First-principles data

According to r²SCAN, the Sr2NbO4(211) surface (I4/mmm) has a γ_surf of 0.98 J/m2.
According to GGA-PBEsol, Sc7Ge2Te2 (Imm2) has a volume of 21.6 Å^3/atom.
At the r2SCAN+DMFT at 600 K with a fixed double counting, paramagnetic level, Ti10Ga3Sb3 (Fmm2) (double counting: fixed, bands: r2scan, kelvin: 600) shows a band gap of the paramagnetic state from DMFT of 0.0 eV, a DFT+DMFT mass enhancement factor of 1.22, a γ_DMFT per f.u. of 26.2 mJ/(mol K²), a long-time local moment from DMFT of 0.18 μB and an instantaneous local moment (DFT+DMFT) of 1.633 μB.
According to HSE, In4SnSe8 (R3m) has a calculated energy band gap of 0.46 eV.
According to r²SCAN, Ti4Co4Ge7 (I4/mmm) has a rigidity modulus of 103 GPa and a Young's modulus of 258 GPa.
According to r²SCAN, PrGa5 (I4/mmm) (no spin) has a mass density of 6.76 g/cm³ and a density of states at the Fermi level of 0.212 per eV per atom.
According to r2SCAN+DMFT at 600 K, paramagnetic, AlRu2O6 (P42/mnm) (double counting: following, bands: r2scan, kelvin: 600) has a band gap of the paramagnetic state from DMFT of 0.0 eV and a largest equal-time local moment ⟨m_z²⟩^(1/2) from dynamical mean-field theory (DMFT) of 1.89 μB.
At the r²SCAN level, the Na13Pb2(001) surface (P-1) shows a WF of 2.52 eV.
According to r2SCAN+rVV10, La2PbTe (P4/mmm) has a net spin moment of 0.00 μB/atom.
According to a test of r2SCAN+U's magnetic order (no splitting calculated), Sr3Cr2O7 (I4/mmm) (remark: not an altermagnet) has an average altermagnetic spin splitting (HSE06) of 0.000 eV.
At the r²SCAN level, the (0001) surface of Y2Hf2N3 (R-3m) shows a γ_surf of 1.60 J/m2.
According to HSE, La4Mo2O11 (P42/n) has a calculated energy band gap of 2.26 eV.
According to r²SCAN, the Hf2Ti2C3(31-1) surface (C2/m) has a WF of 3.65 eV.
At the r2SCAN+U level, Fe4(PO4)3 (Cc) shows a compression modulus of 122 GPa.
At the r2SCAN+U level, NiWO4 (P2/c) shows a net spin moment of 0.00 μB/atom.
At the r2SCAN+U level, juangodoyite Na2Cu(CO3)2 (P21/c) shows a formation energy of -1.67 eV atom⁻¹.
According to r²SCAN, the KScTe2(10-17) surface (R-3m) has a γ_surf of 0.33 J/m2.
At the HSE level, Hf7SiO16 (P1) shows a net spin moment of 0.00 μB/atom.
According to HSE, Tl2HgSnS4 (I-42m) has a calculated energy band gap of 1.60 eV.
At the r²SCAN level, the Ni2GaAs(10-1) surface (P21/c) (non-spin-polarized) shows a γ_surf of 1.31 J/m2.
At the diffusion Monte Carlo on cohesion (with LDA's fixed nodes) level, Sr(SH)I (P63mc) shows an atomisation energy per atom calculated with diffusion QMC of 3.57 eV atom⁻¹.
According to r²SCAN, the Fe6GeB2(112) surface (Immm) has a WF of 4.57 eV.
According to r²SCAN, double perovskite Ba2MgWO6 (Fm-3m) has a net spin moment of 0.00 μB/atom.
At the r²SCAN level, Ti4SnSb (P-6m2) shows a largest site-resolved magnetic moment of 0.60 μB, a saturation magnetisation μ_0M_s of 0.11 T, a magnitude of the spin polarization at the Fermi level of 49 % and a ferromagnetic stabilization energy relative to the lowest competing magnetic order of 10 meV per magnetic atom.
At the r²SCAN level, Cs2AgF4 (Cmce) shows a formation energy of -2.33 eV atom⁻¹.
According to a photovoltaic cell's simulation (drift-diffusion, with HSE06's gap and AMSET on r2SCAN's bands), HgBeTe2 (I-42d) has a power conversion efficiency under 638 nm laser illumination of 44.6 %, a J–V curve fill factor at a laser wavelength of 638 nm of 83 %, a Jsc/Pin (638 nm laser) of 459 mA/W and an open-circuit voltage under 638 nm laser illumination of 1.17 V.
At the diffusion Monte Carlo on cohesion (with LDA's fixed nodes) level, Na8As2Se (C2/m) shows an atomisation energy per atom calculated with diffusion QMC of 2.27 eV atom⁻¹.
At the r²SCAN level, zinc-blende CuI shows a rigidity modulus of 16 GPa and a Young's modulus of 42 GPa.
At the PBEsol+DMFT at 600 K, paramagnetic level, HfVI6 (R3) (double counting: following, bands: pbesol, kelvin: 600) shows a PM-phase electronic gap within DMFT of 1.8 eV, a largest dynamically screened local magnetic moment along a single axis in the paramagnetic phase (DMFT) of 3.05 μB and a largest equal-time local moment ⟨m_z²⟩^(1/2) from dynamical mean-field theory (DMFT) of 3.16 μB.
At the r2SCAN+rVV10 level, ErPbH (P-6m2) shows a formation energy of -0.67 eV atom⁻¹.
According to the RPA on a reaction (on r2SCAN's orbitals), RbKS (Pnma) has a RPA reaction energy for release of solid S of 3.76 eV per S atom.
According to r2SCAN+DMFT at 600 K with a fixed double counting, paramagnetic, hexagonal Fe2P has a band gap of the paramagnetic state from DMFT of 0.0 eV, a largest equal-time local moment ⟨m_z²⟩^(1/2) from dynamical mean-field theory (DMFT) of 1.90 μB and a largest dynamically screened local magnetic moment along a single axis in the paramagnetic phase (DMFT) of 0.87 μB. As measured, Fe2P (P-62m) has a band gap of 0 eV (metallic, no gap).